Simulation summary

Cu4Sc4Se7S [Imm2]
functional: PET-MAD-S 1.6 (machine-learned potential)
average volume per atom: 23.7 A^3/atom

MgY3Sn2 intermetallic [P4/mmm]
functional: vdW-DF2
average volume per atom: 28.4 A^3/atom

Ti7Bi intermetallic [I4/mmm], +3% biaxial strain in the (110) plane
functional: MACE-MPA-0 (machine-learned potential)
average volume per atom: 18.7 A^3/atom

CdGa4Sb4Se [R3m], -0.8% biaxial strain in the (0001) plane
functional: PET-MAD-S 1.6 (machine-learned potential)
average volume per atom: 28.6 A^3/atom

potassium ytterbium bromide (KYbBr3) [Pm-3m], +1.5% biaxial strain in the (111) plane
functional: DFT-r2SCAN
average volume per atom: 35.5 A^3/atom

platinum nickel germanide (Pt3Ni3Ge4) [Cm]
functional: DFT-r2SCAN
average volume per atom: 14.6 A^3/atom

Ni2CuAl4 intermetallic [C2/m]
functional: DFT-PBEsol
average volume per atom: 13.5 A^3/atom

Nb4V2Mo3 intermetallic [P-3m1]
functional: SevenNet-l3i5 (machine-learned potential)
average volume per atom: 16.4 A^3/atom

FeCo2Ru5 intermetallic [Cmmm]
functional: DFT-r2SCAN
remark: not the ground state; doubtful
average volume per atom: 12.6 A^3/atom

Mg4SSe2Te [Pmm2], at 2 GPa
functional: PET-MAD-S 1.6+D3(BJ) (machine-learned potential)
average volume per atom: 25.5 A^3/atom

Ta9Ir [C2/m], -2% uniaxial strain along [010]
functional: SevenNet-l3i5 (machine-learned potential)
average volume per atom: 17.9 A^3/atom

Ta5Se4 [I4/m]
functional: GAM
average volume per atom: 18.4 A^3/atom

La2Te2S [R-3m]
functional: r2SCAN+D3(BJ)
average volume per atom: 35.4 A^3/atom

silver indium selenide (AgInSe2) [R-3m], +1% uniaxial strain along [11-20]
functional: DFT-r2SCAN
average volume per atom: 22.6 A^3/atom
experiment: unstrained AgInSe2 (I-42d): volume 27.00 Å³/atom (diffraction)

potassium copper gold iodide (K2CuAuI6) [I4/mmm]
functional: PET-MAD-S 1.6 (machine-learned potential)
average volume per atom: 38.7 A^3/atom

BeO [P42/mnm], -3% uniaxial strain along [100]
functional: r2SCAN-L
average volume per atom: 7.0 A^3/atom
experiment: unstrained BeO (P42/mnm): volume 6.97 Å³/atom (diffraction)